Computed values

[DFT (r2SCAN)] Ga3PAs2 (P3m1): cell volume per atom = 21.9 A^3/atom
[DFT (LDA)] CdSnSeO6 (P312): cell volume per atom = 11.9 A^3/atom
[DFT (r2SCAN)] MoGeO2 (C2/m), -3% (010) biaxial strain: cell volume per atom = 11.3 A^3/atom
[hybrid DFT (HSE06)] CaF2-type platinum dialuminide: cell volume per atom = 17.1 A^3/atom [measured: volume 17.20 Å³/atom (diffraction)]